First-principles data

Y10Pt5Bi [P4/nbm] by r2SCAN meta-GGA => volume 25.2 Å³ per atom
β-LiAlO2 by r2SCAN meta-GGA => volume 10.1 Å³ per atom; vs experiment: LiAlO2 (P41212): volume 10.43 Å³/atom (345 K, diffraction)
tetragonal SrSnO3 by r2SCAN meta-GGA => volume 13.2 Å³ per atom; vs experiment: SrSnO3 (Pnma): volume 13.13 Å³/atom (diffraction)
K6Li3Al3Sb2As4 [C222] by r2SCAN+rVV10 => volume 25.5 Å³ per atom
MgNiSi [P63mc] by r2SCAN meta-GGA => volume 13.9 Å³ per atom
Zr5In7Ga5Sn3 [Cccm] by r2SCAN meta-GGA => volume 20.6 Å³ per atom
CuSi [Immm] by r2SCAN meta-GGA => volume 13.8 Å³ per atom
Ag12Cd5AlSn5MoTe12Se12 [C2] by r2SCAN+rVV10 => volume 29.7 Å³ per atom
CdS [Imm2] by r2SCAN+rVV10 => volume 27.5 Å³ per atom; vs experiment: CdS (F-43m): volume 24.81 Å³/atom (diffraction)
Mg3Hf5O13 [P-1] by r2SCAN meta-GGA => volume 11.7 Å³ per atom
LiCuAl [P-3m1] by r2SCAN meta-GGA => volume 13.2 Å³ per atom
CsNaAl2Te2S2 [C2/c] by r2SCAN+rVV10 => volume 32.4 Å³ per atom